La3YO8 (Cm) | HSE06 | theoretical electronic band gap: 4.44 eV
chalcopyrite ZnGeP2 (I-42d), +3.6% biaxial strain in the (001) plane | PBEsol | theoretical electronic band gap: 0.74 eV [expt.: unstrained ZnGeP2 (I-42d): band gap 2.2 eV]
In3GaSb4 (P-4m2) | WC | theoretical electronic band gap: 0.00 eV
LiCa2PO (P4/mmm) | HSE06 | theoretical electronic band gap: 1.23 eV
ordered CdS0.5Se0.5 (Pmm2) | optB86b-vdW | theoretical electronic band gap: 0.65 eV
CoS (P4/nmm) | r²SCAN+D3(BJ) | theoretical electronic band gap: 0.00 eV
Ti4C5 (I4/m), in the unit cell of Ti4N5 | HSE06 | theoretical electronic band gap: 0.00 eV
WFe3Si2 (P4/mmm), under uniaxial strain of +1.5% in the [100] direction, other dimensions fixed | HSE06 | theoretical electronic band gap: 0.00 eV
PdInSb (Fmmm), on the lattice of AgInSb | LDA (VWN) | theoretical electronic band gap: 0.00 eV
rock-salt MgO, uniaxial [111] strain of +0.5% | LDA | theoretical electronic band gap: 4.72 eV [expt.: unstrained MgO (Fm-3m): band gap 7.8 eV]
AgGa2SbTe2 (I-4m2) | LDA | theoretical electronic band gap: 0.00 eV
Ca2ZnO2Br2 (C2/m) | HSE06 | theoretical electronic band gap: 4.93 eV
MoSTe (P-6m2) | vdW-DF3-opt2 | theoretical electronic band gap: 0.00 eV
monoclinic Y2O3 (C2/m), under uniaxial strain of +2.25% in the [100] direction, other dimensions fixed | HSE06 | theoretical electronic band gap: 5.59 eV [expt.: unstrained Y2O3 (cubic, Ia-3): band gap 5.6 eV]
Cu2HgSnS4 (I-42m), -0.8% uniaxial strain along [100] | PBEsol | theoretical electronic band gap: 0.00 eV [expt.: unstrained Cu2HgSnS4 (I-42m): band gap 0.83 eV (powder, UV/Vis/NIR diffuse reflectance)]
CdGa4P4Se (R3m) | PBEsol | theoretical electronic band gap: 1.19 eV
K4SeSO6 (P3m1), -3% equibiaxial strain in (0001), other strain components zero | HSE06 | theoretical electronic band gap: 5.86 eV
Sr2AuAl (R3m), in the unit cell of Sr2PdAl | HSE06 | theoretical electronic band gap: 0.00 eV
TaNbCo2Si2 (P-4m2) | TASK | theoretical electronic band gap: 1.34 eV
SrGdO4 (Cm) | PBEsol+SOC (remark: doubtful: the cells may be in different spin or electronic states, so their differences needn't come from the stated change) | theoretical electronic band gap: 0.00 eV
Al3NPAs (Imm2) | revTPSS | theoretical electronic band gap: 0.60 eV
Sn5PbS2Se2Te2 (Amm2) | Hartree-Fock | theoretical electronic band gap: 4.03 eV
Zr2MoPd (Fm-3m) | HSE06 | theoretical electronic band gap: 0.00 eV
double perovskite Sr2AlTaO6, at 2.5 GPa | HSE06 | theoretical electronic band gap: 5.23 eV
Ba2TiPdO6 (Fm-3m) | r2SCAN | theoretical electronic band gap: 0.87 eV
L12 TiPd3 (Pm-3m) | HSEsol | theoretical electronic band gap: 0.00 eV
Tl4SbAsBi2 (I-4) | r²SCAN+SOC | theoretical electronic band gap: 0.00 eV
KLi2PS4 (I-42m), in the unit cell of KLi2AsS4 | DD-RSH-CAM | theoretical electronic band gap: 4.76 eV
SnGeSe3 (P21/c) | GW (G₀W₀@r²SCAN) | theoretical electronic band gap: 1.74 eV
TiGe3 (I4/mmm) | PBEsol | theoretical electronic band gap: 0.00 eV
PdNi2AgIn2 (Cmmm) | HSE06 | theoretical electronic band gap: 0.00 eV
Ba2Ga3Si (P-6m2) | HISS+SOC | theoretical electronic band gap: 0.00 eV